Calculated properties

CoAg2CuIn2 (space group P3m1)
functional: r2SCAN
a-axis length: 4.558 Å
unit-cell parameter c: 5.626 Å
ρ_calc: 9.316 g/cm3
average nearest-neighbour interatomic distance: 2.752 Å

Sc3Zr3MnSb2 (space group #189), at a pressure of 2 GPa
functional: PBEsol
a-axis length: 7.670 Å
unit-cell parameter c: 3.645 Å
ρ_calc: 6.322 g/cm3
average nearest-neighbour interatomic distance: 2.803 Å
shortest bond length from Mn to its first coordination sphere: 2.583 Å
first-shell Mn bond distance (max.): 2.583 Å

MgPt4Ni2Pd2 (space group #44)
functional: r2SCAN
a-axis length: 3.831 Å
b-axis length: 8.240 Å
unit-cell parameter c: 8.175 Å
ρ_calc: 14.61 g/cm3
average nearest-neighbour interatomic distance: 2.657 Å

LiHfRhGe (space group #216)
functional: PBEsol
a-axis length: 6.166 Å
ρ_calc: 10.23 g/cm3
average nearest-neighbour interatomic distance: 2.670 Å

VPt2SSe5 (space group P3m1), no spin
functional: rVV10
a-axis length: 3.678 Å
unit-cell parameter c: 16.33 Å
ρ_calc: 7.534 g/cm3
average nearest-neighbour interatomic distance: 2.532 Å

ordered In0.8Ga0.2Sb (space group #166), at a pressure of 2 GPa
functional: r2SCAN
a-axis length: 4.225 Å
unit-cell parameter c: 51.29 Å
ρ_calc: 7.148 g/cm3
average nearest-neighbour interatomic distance: 2.957 Å
shortest bond length from Sb to its first coordination sphere: 2.866 Å
first-shell Sb bond distance (max.): 3.031 Å

chalcopyrite MgSiAs2
functional: HSE06
a-axis length: 5.911 Å
unit-cell parameter c: 10.68 Å
ρ_calc: 3.600 g/cm3
average nearest-neighbour interatomic distance: 2.421 Å
shortest bond length from Si to its first coordination sphere: 2.356 Å
first-shell Si bond distance (max.): 2.356 Å
expt.: a = 5.908, c = 10.6 Å

Pt5Ga3 (space group #55), uniaxial [001] strain of -1%
functional: r2SCAN
a-axis length: 5.552 Å
b-axis length: 10.97 Å
unit-cell parameter c: 3.906 Å
ρ_calc: 16.54 g/cm3
average nearest-neighbour interatomic distance: 2.575 Å
shortest bond length from Ga to its first coordination sphere: 2.541 Å